Simulation summary

formula  symmetry  experimental value  method  result
zinc-blende ZnTe  -  band gap 2.26 eV (298 K), density 5.7 g/cm³ (300 K)  r2SCANh  calculated smallest valence-to-conduction band separation at the same k-point 2.34 eV; theoretical density 5.61 g/cm^3; energy relative to competing phases -428 meV atom⁻¹
Li2SrCaF6  R3  -  HSE06  calculated smallest valence-to-conduction band separation at the same k-point 9.43 eV; theoretical density 3.58 g/cm^3; energy relative to competing phases 77 meV atom⁻¹
LuCl3  P6_3/mmc  -  HSE06  calculated smallest valence-to-conduction band separation at the same k-point 5.88 eV
tetragonal perovskite NaTaO3  -  NaTaO3 (Pnma): optical gap 4.0 eV (at room temperature, from the onset of optical absorption)  HSE06  calculated smallest valence-to-conduction band separation at the same k-point 4.20 eV
AcPtH5  P2_1  -  r2SCAN  calculated smallest valence-to-conduction band separation at the same k-point 2.58 eV
Na2PdH3  Cmmm  -  HSE06  calculated smallest valence-to-conduction band separation at the same k-point 0.84 eV; theoretical density 2.93 g/cm^3
Th2ZrPt3Sn3  P3m1  -  r2SCAN  calculated smallest valence-to-conduction band separation at the same k-point 1.09 eV
Ni2MnTeO6  R3  -  r2SCAN  calculated smallest valence-to-conduction band separation at the same k-point 1.15 eV
ZrBrCl2  Pmmn  -  HSE06  calculated smallest valence-to-conduction band separation at the same k-point 1.13 eV
CuFeCl4  P-42c  -  r2SCAN  calculated smallest valence-to-conduction band separation at the same k-point 0.92 eV
Li2Ba2WO6  R-3m  -  HSE06  calculated smallest valence-to-conduction band separation at the same k-point 4.61 eV; theoretical density 6.42 g/cm^3; energy relative to competing phases 2 meV atom⁻¹
KAg3Se2  C2/m  -  r2SCAN  calculated smallest valence-to-conduction band separation at the same k-point 0.83 eV
La2MoO6  I-42m  band gap 3.65 eV (powder, absorption edge from reflection spectrum)  HSE06  calculated smallest valence-to-conduction band separation at the same k-point 5.15 eV
Cs3RbPb4  Pmn2_1  -  HSE06  calculated smallest valence-to-conduction band separation at the same k-point 1.14 eV
Pb2SiO3Cl2  I4/m  -  HSE06  calculated smallest valence-to-conduction band separation at the same k-point 4.31 eV; calculated electronic band gap E_g with SOC included 3.80 eV
Tl2LuYO4  P2/m  -  HSE06+D3  calculated smallest valence-to-conduction band separation at the same k-point 2.64 eV; theoretical density 9.37 g/cm^3
CuBr-IV  -  CuBr (zincblende, F-43m): band gap 3.1 eV  HSE06  calculated smallest valence-to-conduction band separation at the same k-point 2.52 eV
CsNbN2  Fd-3m  -  HSE06  calculated smallest valence-to-conduction band separation at the same k-point 2.57 eV
Ag2TiF8  P-1  -  r2SCAN+U  calculated smallest valence-to-conduction band separation at the same k-point 0.31 eV
Li2AgLuCl6  C2/m  -  HSE06  calculated smallest valence-to-conduction band separation at the same k-point 5.37 eV
C4H8O5S  Cm  -  r2SCAN+D4  calculated smallest valence-to-conduction band separation at the same k-point 5.07 eV
Li4BN2I  I4_1/amd  -  HSE06  calculated smallest valence-to-conduction band separation at the same k-point 3.56 eV
orthorhombic YMnO3  -  YMnO3 (P63cm): optical gap 1.35 eV (powder, absorption edge)  PBE  calculated smallest valence-to-conduction band separation at the same k-point 0.82 eV
RbAuBr3Cl  C2  -  HSE06  calculated smallest valence-to-conduction band separation at the same k-point 2.50 eV